DFT results

Nb2Ta3 (space group R-3m) by PET-OMat-S (machine-learned potential) => G_VRH 24.82 GPa, modulus of elasticity (Hill average) 71.15 GPa, single-crystal elastic constant C11 206.7 GPa, single-crystal elastic constant C12 157.6 GPa, single-crystal elastic constant C13 166.5 GPa, single-crystal elastic constant C33 210.3 GPa
Y2C (space group P-3m1) by HISS => N(E) within ~0.2 eV of EF 0.602 states/eV per atom, average Fermi velocity 2.532 10⁵ m/s
SnPb4S3Se2 (space group Imm2), (100) in-plane biaxial strain of -1% by SevenNet-l3i5 (machine-learned potential) => mean atomic volume 28 Å³/atom
stannite Cu2CdSnS4 (space group I-42m) by BLYP => maximum zone-centre vibrational frequency of the computational cell 295.1 cm⁻¹
BeGeN2 (space group I-42d) by PBEsol+SOC => calculated energy gap 3.1 eV; vs experimental value: BeGeN2 (Pmc21): band gap = 4.9 eV (powder, diffuse reflectance)
TaAlCa2O6 (space group R-3) by MS0 (remark: doubtful) => mh* (harmonic average over directions) 2.704 m0
GaPd2Sc (space group P4/mmm) by r2SCAN meta-GGA => mean atomic volume 16 Å³/atom; vs experimental value: GaPd2Sc (Fm-3m): volume = 15.97 Å³/atom (diffraction)
BiScCa2O6 (space group R-3) by optPBE-vdW => ΔEf -2.7 eV atom⁻¹
MgHg2Zn3Te6 (space group P3m1), -3.6% uniaxial strain along [0001] by DFT (PBEsol) => frequency of the lowest Γ-point optical mode (negative values denote imaginary frequencies) 14.88 cm⁻¹
NiAs-type BiRh by DFT (PBEsol) (remark: without LO-TO splitting) => highest Γ-point phonon frequency 204 cm⁻¹
Rh9V2Hf (space group P-3m1) by DFT-LDA (remark: doubtful: it includes the strain energy of another functional's geometry) => ΔEf -0.5 eV atom⁻¹
HgLaPO (space group P4/nmm) by r2SCAN+rVV10 (remark: doubtful: it includes the strain energy of another functional's geometry) => ΔEf -1.8 eV atom⁻¹
Ge2Sn (space group I-4m2) by HSE12s => N(E) within ~0.2 eV of EF 0.007 states/eV per atom
NbTaBaO6 (space group Cm), -0.75% uniaxial strain parallel to [001] by HSE06 hybrid DFT => calculated energy gap 5.1 eV
HgMg3S2Se2 (space group Pmm2) by PBE0 => calculated minimum vertical band gap 2.949 eV
Al2GaB2Sb5 (space group R3m) by DFT (PBEsol) (remark: without LO-TO splitting) => highest Γ-point phonon frequency 564 cm⁻¹